Calculated properties

GGA-PBEsol run on Al8 As7 P1 in R3m, No. 160 finished: average volume per atom = 22.5 A^3/atom
r2SCAN+SOC run on Nb5Cu in P4/mmm finished: average volume per atom = 17.0 A^3/atom
r²SCAN run on pyrite-type PdSe2, (001) in-plane biaxial strain of +1.5% finished: average volume per atom = 20.4 A^3/atom; vs expt.: unstrained PdSe2 (Pbca): volume 21.20 Å³/atom (diffraction)
rev-vdW-DF2 run on Pb4GeSn3 in P-43m finished: average volume per atom = 39.0 A^3/atom
r2SCAN+rVV10 run on O1 Te2 Zn3 in Cmc21, No. 36 finished: average volume per atom = 21.1 A^3/atom
r2SCAN-L run on C2 In1 Nb4 O1 in P-6m2, No. 187 finished: average volume per atom = 13.8 A^3/atom
BEEF-vdW run on BaZnO2 in P3121 finished: average volume per atom = 17.6 A^3/atom; vs expt.: volume 16.84 Å³/atom (diffraction)
vdW-DF2 run on Pb2Sn3HgS6 in Cm finished: average volume per atom = 29.1 A^3/atom
B3LYP run on Sb2 Se2 Sn2 Te3 in Cm, No. 8 finished: average volume per atom = 35.9 A^3/atom
DFT-LDA run on VNb2Pt in P42/mmc finished: average volume per atom = 15.8 A^3/atom
GGA-PBEsol run on Hg1 Se1 Te1 Zn1 in R3m, No. 160 finished: average volume per atom = 28.3 A^3/atom
r²SCAN run on Cd2 Hg1 Mg1 Se4 in I-42m, No. 121 finished: average volume per atom = 28.3 A^3/atom
LAK run on A15 Nb3Sn in Pm-3n finished: average volume per atom = 19.5 A^3/atom; vs expt.: volume 18.42 Å³/atom (diffraction)
r²SCAN run on ZrTi2Nb6 in Fmmm finished: average volume per atom = 18.4 A^3/atom
SevenNet-0 (machine-learned potential) run on SrCaCl2Br2 in P-1 finished: average volume per atom = 31.7 A^3/atom
DFT-LDA run on Cl2 La2 O6 S1 Se1 in Pm, No. 6 finished: average volume per atom = 21.9 A^3/atom